Task: estimate the DFT (PBEsol) result for FeTi₂S₂Se₂ in #12.
Answer: a-axis length 12.41 Å, cell length b 3.365 Å, c-axis length 5.816 Å, ρ 5.677 g/cm³, mean nearest-neighbour distance 2.348 Å and conventional unit cell angle β 115.9 degrees

Q: What does DFT (PBE) give for InGaO3 in R32 (-0.5% biaxial strain in the (11-20) plane)?
A: The a-axis length is 5.331 Å, the c-axis length is 14.05 Å, the ρ is 6.669 g/cm³, the mean nearest-neighbour distance is 2.050 Å, the minimum distance from Ga to its nearest neighbors is 1.997 Å and the maximum first-shell bond length around gallium is 2.103 Å.

In experiments on unstrained PtZn (P4/mmm), a = 2.864, c = 3.51 Å (diffraction).
Q: What does DFT (PBE) give for L10 PtZn in #123 (ε_biax = -1% in the (001) plane)?
A: The a-axis length is 2.848 Å, the c-axis length is 3.585 Å, the ρ is 14.87 g/cm³, the mean nearest-neighbour distance is 2.696 Å, the minimum distance from Pt to its nearest neighbors is 2.696 Å and the maximum first-shell bond length around platinum is 2.848 Å.

Q: What does DFT (PBE) give for Zr₃Si₃N₈ in #146 (uniaxially strained by -1% along [0001])?
A: The a-axis length is 9.327 Å, the c-axis length is 6.679 Å, the ρ is 4.653 g/cm³, the mean nearest-neighbour distance is 1.812 Å, the minimum distance from Si to its nearest neighbors is 1.712 Å and the maximum first-shell bond length around silicon is 1.838 Å.